First-principles data

Compound	Symmetry	System	Method	Remark	Result	measured
Sn<sub>3</sub>SrNb<sub>2</sub>O<sub>9</sub>	P-3m1	-	BLYP	doubtful	effective mass of electrons 0.55 m_0	-
WMoTe<sub>4</sub>	P-6m2	-	GW (G₀W₀@PBE)	-	calculated bandgap energy 1.03 eV	-
Ga2PAs	Cm	-0.8% uniaxial strain along [001]	PBEsol	-	effective mass of electrons 0.16 m_0	-
GaAlNAs	Pmm2	uniaxial strain ∥ [100]: +1.5%, transverse dimensions constant	r²SCAN	-	strain-induced change in total energy 2.346 meV/atom; applied uniaxial stress (σ > 0 for tension) 3.161 GPa	-
BaCu2SnSe4	Ama2	-	HSEsol	-	calculated smallest direct gap 1.363 eV	band gap = 1.72 eV (orthorhombic)
Sr<sub>2</sub>CdAlBi<sub>4</sub>	I-4m2	with the lattice vectors of Sr<sub>2</sub>CdInBi<sub>4</sub>	PBEsol	-	N(E) within ~0.2 eV of E<sub>F</sub> 0.272 states/eV per atom	-
TaC	P6<sub>3</sub>/mmc	initialized in the wurtzite phase	PBEsol	-	V/N 12.9 A^3/atom	TaC (Fm-3m): volume = 11.04 Å³/atom (diffraction)
WReS<sub>2</sub>Se<sub>2</sub>	P3m1	-	PBE+D3(BJ)	-	V/N 18.3 A^3/atom	-
PbCo<sub>2</sub>ZrO<sub>6</sub>	P4/mmm	-	PBE+U	doubtful	maximum spin magnetic moment on a single atom 1.982 μB	-
zircon-type LuVO<sub>4</sub>	-	uniaxially strained by +3% along [001]	r²SCAN	-	calculated smallest direct gap 3.241 eV	unstrained LuVO4 (I41/amd): band gap = 3.8 eV (single crystal)
Pb<sub>2</sub>Ge<sub>2</sub>S<sub>3</sub>Se<sub>3</sub>	C2/m	-	rev-vdW-DF2	-	N(E) within ~0.2 eV of E<sub>F</sub> 0.419 states/eV per atom	-
α-cristobalite GeO2	P41212	-1.2% biaxial strain in the (001) plane	LDA	-	V/N 13.5 A^3/atom	unstrained GeO2 (P42/mnm): volume = 9.26 Å³/atom (diffraction)
MoZn<sub>3</sub>	Pm-3m	-	PBE	doubtful	mean carrier speed at the Fermi energy 4.528 10⁵ m/s	-
GaAl<sub>2</sub>N<sub>3</sub>	Cmc2<sub>1</sub>	-1.6% (001) biaxial strain	PBEsol	-	calculated bandgap energy 3.38 eV	GaAl2N3 (alloy, P63mc): band gap = 4.87 eV (film, optical transmittance and reflectance)
PdNi	P-6m2	+1.5% (10-10) biaxial strain	LDA	-	N(E) within ~0.2 eV of E<sub>F</sub> 2.000 states/eV per atom; mean carrier speed at the Fermi energy 2.156 10⁵ m/s; electron spin polarization in an energy window around E<sub>F</sub> -78.29 %; maximum spin magnetic moment on a single atom 0.791 μB	-
orthorhombic BaTiO<sub>3</sub>	-	+1.2% (100) biaxial strain	SevenNet-l3i5 (machine-learned potential)	-	V/N 13.8 A^3/atom	unstrained BaTiO3 (Amm2): volume = 12.85 Å³/atom (diffraction)
ZrCuSiAs	P4/nmm	+2% (001) biaxial strain	r²SCAN	-	V/N 16.5 A^3/atom	-
Mg2SnCdSe4	P4/mmm	-	PBEsol	-	V/N 22.6 A^3/atom	-
Se	C2/m	-	r²SCAN	-	shortest bond length from Se to its first coordination sphere 2.616 Å; longest Se–X distance (X = first-shell neighbor) 3.139 Å	-
BaMnSb<sub>2</sub>	I4/mmm	-2.4% (001) biaxial strain	PBE	not the ground state	V/N 30.2 A^3/atom	unstrained BaMnSb2 (I4/mmm): volume = 31.22 Å³/atom (diffraction)
ZrGeSiN₄	Cm, no. 8	-	PBEsol	without LO-TO splitting	top zone-centre optical mode 953 cm⁻¹	-
Cu<sub>2</sub>Co<sub>2</sub>AsSb	P4mm	uniaxially strained by +0.75% along [110]	SevenNet-l3i5 (machine-learned potential)	-	V/N 14.4 A^3/atom	-
Mg3CdZn2Se6	P3m1	on the lattice of Mg3CdZn2S6	HSE06@PBE	-	calculated smallest direct gap 2.640 eV	-
Y<sub>2</sub>C<sub>2</sub>N<sub>4</sub>O	C2/c	+0.5% (001) biaxial strain	PBE	doubtful	effective mass of electrons 1.74 m_0	-
Zn<sub>5</sub>S<sub>2</sub>Se<sub>3</sub>	I-4m2	+1% (100) biaxial strain	HSE06	-	calculated bandgap energy 2.44 eV	ZnS0.4Se0.6 (alloy, F-43m): band gap = 2.83 eV (film, optical transmittance)
cubic perovskite CaMoO<sub>3</sub>	-	P = 12 GPa	PET-OMAD-S (machine-learned potential)	-	lowest optical-branch frequency at the BZ center (negative for an imaginary mode) -30.70 cm⁻¹	-
TiSe2	-	sheet, on the lattice of TiS2	PBE+rVV10L	-	electron affinity χ 5.53 eV	-
Mg<sub>2</sub>PbGeO<sub>4</sub>	Cm	-	rev-vdW-DF2	-	effective mass of electrons 0.48 m_0	-
ScNi<sub>6</sub>AsP<sub>3</sub>	P-6m2	uniaxially strained by -1.2% along [0001]	rev-vdW-DF2	-	V/N 12.4 A^3/atom	-
Al<sub>4</sub>PAs<sub>3</sub>	P-43m	-	HSE06@PBE	-	calculated smallest direct gap 2.001 eV	-
SnS	-	2D slab, +3% equibiaxial in-plane strain	PBE	-	strain-induced change in total energy 8.791 meV/atom; average in-plane stress σ<sub>2D</sub> (+ tensile, − compressive) 1.110 N/m	-
CdHfBr6	R3	-	PBE+D3(BJ)	-	total (electronic + ionic) dielectric constant 9.2	-